Calculated properties

We ran SevenNet-0 (machine-learned potential) on RuRhPtNi (Pmmm) and found that its bulk elastic modulus is 253 GPa.
When rubidium potassium platinum iodide (RbKPtI$_6$) (F-43m) (-0.75% uniaxial strain parallel to [111]) is calculated with HSE06@PBE, the calculated minimum direct energy gap is 0.962 eV.
We ran PBE+U on strontium nickel oxide (Sr$_3$Ni$_2$O$_6$) (R-3c) and found that its cell length a is 9.569 Å and its c-axis length is 10.87 Å.
When yttrium aluminum nitride (YAl$_4$N$_5$) (Immm) is calculated with DFT-LDA (remark: doubtful: it includes the strain energy of another functional's geometry), the ΔE$_f$ is -1.45 eV atom⁻¹.
In the lab, AlAs (zinc blende, F-43m) shows a highest zone-centre phonon of 363 cm⁻¹ (Raman). When wurtzite aluminium arsenide is calculated with GFN1-xTB (tight binding) (remark: without LO-TO splitting), the highest-frequency Γ mode without LO–TO splitting is 343 cm^-1.
When cesium gold oxide (CsAu$_3$O$_2$) (P-3m1) is calculated with PBE+D3, the hole conductivity effective mass (directional harmonic mean) is 0.637 m₀.
We ran r2SCAN+rVV10 on GeBi3SbSe7 (P3m1) and found that its electron effective mass is 0.15 m₀.
When intermetallic CoPt$_2$Ni (Cm) ([100] axis strained by -1.5%, remaining dimensions unchanged) is calculated with DFT (PBEsol), the density of states within about 0.2 eV of the Fermi energy is 1.164 states/eV per atom, the mean Fermi speed is 2.858 10⁵ m/s, the near-E$_F$ spin polarization is -53.48 %, the largest atomic spin magnetic moment is 1.856 Bohr magnetons, the E$_{strained}$ − E$_{unstrained}$ is 4.112 meV atom⁻¹ and the uniaxial stress (tension positive) is -6.692 GPa.
We ran PET-OMat-S (machine-learned potential) on TiCoSi (P-62m) (+1% uniaxial strain along [1-100]) and found that its atomic volume is 13.0 Å^3/atom.
We ran PBE+D3(BJ) on In$_2$Ga$_4$P$_5$As (Cm) (-3.6% uniaxial strain parallel to [100]) and found that its hole conductivity effective mass (directional harmonic mean) is 0.234 m₀.
We ran WC on CoAu3AgCd3 (P4mm) and found that its atomic volume is 17.0 Å^3/atom.
We ran DFT (PBEsol) on HfWN2 (P3m1) and found that its density of states within about 0.2 eV of the Fermi energy is 0.265 states/eV per atom and its mean Fermi speed is 2.315 10⁵ m/s.
We ran GLLB-SC on a free-standing 2D crystal of tin monotelluride (remark: doubtful: the k-points may have missed a band edge, or a crossing of bands) and found that its calculated minimum direct energy gap is 1.153 eV.
When elemental selenium (C2/m) is calculated with rev-vdW-DF2 (remark: doubtful), the density of states within about 0.2 eV of the Fermi energy is 0.162 states/eV per atom and the mean Fermi speed is 5.879 10⁵ m/s.
When HgMg$_3$S$_2$Se$_2$ (P3m1) is calculated with r2SCAN+D3(BJ), the shear modulus (VRH average) is 16.88 GPa, the polycrystalline Young's modulus (Hill) is 46.00 GPa, the C$_{11}$ is 80.69 GPa, the C$_{12}$ is 48.31 GPa and the C$_{13}$ is 39.48 GPa.
When HfAsI (P3m1) is calculated with PBE+D3(BJ), the hole conductivity effective mass (directional harmonic mean) is 1.132 m₀, the shear modulus (VRH average) is 23.77 GPa, the polycrystalline Young's modulus (Hill) is 57.21 GPa, the C$_{11}$ is 92.03 GPa and the C$_{12}$ is 19.76 GPa.
When intermetallic Pt$_2$CuAl (P4/mmm) (+1.2% uniaxial strain parallel to [001]) is calculated with DFT-LDA, the lowest ω$_{opt}$(Γ) (< 0 if imaginary) is 95.57 cm^-1.
As measured, InGaO3 (P63/mmc) has a volume of 11.42 Å³/atom (diffraction). We ran DFT (r2SCAN) on indium gallium oxide (InGaO$_3$) (R3c) and found that its atomic volume is 11.1 Å^3/atom.
Measurements on Ba2BiTaO6 (R-3) find a band gap of 3.2 eV (film, 40 nm, optical absorption). We ran DFT (PBEsol) on barium bismuth tantalum oxide (Ba$_2$BiTaO$_6$) (R-3) (+2.4% (10-10) biaxial strain, out-of-plane dimension fixed) (remark: doubtful: the cells may differ in a second way, such as a distortion that only some of them made, so their differences needn't come from the stated change) and found that its calculated minimum direct energy gap is 2.519 eV.
We ran hybrid DFT (HSE06) on Ru$_4$Ge$_3$Pb (R3) (remark: doubtful: the step to a band edge, which was taken from another method's bands, may not hold here) and found that its calculated minimum direct energy gap is 0.455 eV.
We ran HSE06@PBE on a free-standing 2D crystal of mercury(II) bromide and found that its CBM depth below vacuum is 4.53 eV.
When intermetallic BaCu$_3$Ga$_4$ (P4/mmm) ((001)-plane biaxial strain: +0.5%) is calculated with DFT (PBE), the cell length a is 4.355 Å, the c-axis length is 8.217 Å, the density is 6.466 g/cc, the ⟨d$_{NN}$⟩ is 2.675 Å, the shortest bond length from Ga to its first coordination sphere is 2.576 Å and the largest Ga–ligand distance in the first coordination shell is 3.079 Å.
When MnFePd3Ni3 (P-4m2) is calculated with SCAN (remark: doubtful: it includes the strain energy of another functional's geometry), the ΔE$_f$ is -0.20 eV atom⁻¹.
When intermetallic RuFe (Pm-3m) is calculated with DFT (PBEsol), the magnetization M is 1.48 μB per atom.